- Y4ZrN5 in I4/m: DFT (LDA) V/N 13.4 Å³ per atom
- monoclinic CsAgTe$_{2}$ in C2/m: DFT-r2SCAN V/N 38.1 Å³ per atom
- cryolite-type Na$_{3}$CuF$_{6}$: r²SCAN+U+rVV10 V/N 11.7 Å³ per atom
- tetragonal In$_{4}$GeSb$_{2}$Te in I$\bar{4}$2m: r²SCAN+rVV10 V/N 33.5 Å³ per atom
- tetragonal BaGe$_{2}$P$_{2}$ in P4$_{2}$mc: DFT-r2SCAN V/N 25.1 Å³ per atom [observed: volume = 24.66 Å³/atom (diffraction)]
- bixbyite In$_{2}$O$_{3}$ in Ia$\bar{3}$: r²SCANh V/N 13.0 Å³ per atom [observed: volume = 12.94 Å³/atom (diffraction)]
- orthorhombic Fe$_{32}$Ge$_{16}$Si$_{16}$N in Immm, spin-restricted: DFT-r2SCAN V/N 10.9 Å³ per atom
- YSc2O4 in Cmmm: r²SCAN+rVV10 V/N 12.9 Å³ per atom
- NaScSi2O6 in C2/c: DFT-HSE06 V/N 11.5 Å³ per atom [observed: volume = 11.38 Å³/atom (298 K, diffraction)]
- hexagonal Gd$_{3}$Pd$_{2}$In$_{3}$ in P$\bar{6}$2m: DFT-r2SCAN V/N 23.9 Å³ per atom
- triclinic Ag$_{7}$V$_{18}$O$_{48}$ in P1: r²SCAN+U V/N 12.6 Å³ per atom
- Mg2PdAg in P4/mmm: DFT-r2SCAN V/N 16.8 Å³ per atom